DFT results

Crystal	Space group	Case	Functional	Remark	Result	experiment
TiCu2	#191	-	r2SCAN meta-GGA	-	enthalpy of formation -0.1 eV/atom	-
Y3GaC	#221	-	DFT (PBEsol)	-	average volume per atom 22 Å³/atom	-
CdInBiSe	#160	-	r2SCAN meta-GGA	-	average volume per atom 34 Å³/atom	-
MgZnC	#129	1 + 1 superlattice	DFT-LDA	doubtful: the cell is unstable against strain in DFT	G_VRH 49.79 GPa; Hill-averaged Young's modulus 132.6 GPa; Poisson's ratio (Voigt–Reuss–Hill average) 0.332	-
MnFe3PdNi	#6	-	r2SCAN meta-GGA	-	magnetic moment 2.1 μ_B/atom	-
B2 RhAl	Pm-3m	-	r2SCAN+rVV10	-	enthalpy of formation -1.2 eV/atom	formation enthalpy -212.7 kJ/mol, or -1.102 eV/atom (powder, direct synthesis calorimetry)
VCoGe2	#129	-	r2SCAN meta-GGA	-	density of electronic states g(E) within roughly 0.4 eV on either side of the Fermi level 0.746 states/eV per atom	-
Mg3Cd3SeSTe4	Cm	1 + 1 superlattice	r2SCAN meta-GGA	-	average volume per atom 31 Å³/atom	-
In4HgSeTeS	#10	1 + 1 superlattice	BEEF-vdW	-	calculated E_gap 0.0 eV	-
CaCu2O3	#59	-	HSE06 hybrid DFT	-	average volume per atom 12 Å³/atom	-
Pt2Al3	#164	-	r2SCAN meta-GGA	-	density of electronic states g(E) within roughly 0.4 eV on either side of the Fermi level 0.172 states/eV per atom	-
HfTiIr	#74	-	PET-OMat-S (machine-learned potential)	-	bulk modulus K 174 GPa	-
V3Mo3Si2	#148	2 + 2 superlattice	DFT (PBEsol)	-	average volume per atom 13 Å³/atom	-
YBiIn2O6	#187	2 + 2 superlattice	HSE06 hybrid DFT	-	calculated E_gap 2.2 eV	-
VWIr4	P2/c	2 + 2 superlattice	r2SCAN meta-GGA	-	calculated E_gap 0.0 eV	-
FeIr2Co	P4/mmm	-	PBEsol+DMFT	-	maximum PM-phase persistent d-shell moment 1.446 Bohr magnetons; largest unscreened (instantaneous) d-shell local moment 2.215 Bohr magnetons; quasiparticle mass renormalization 2.240	-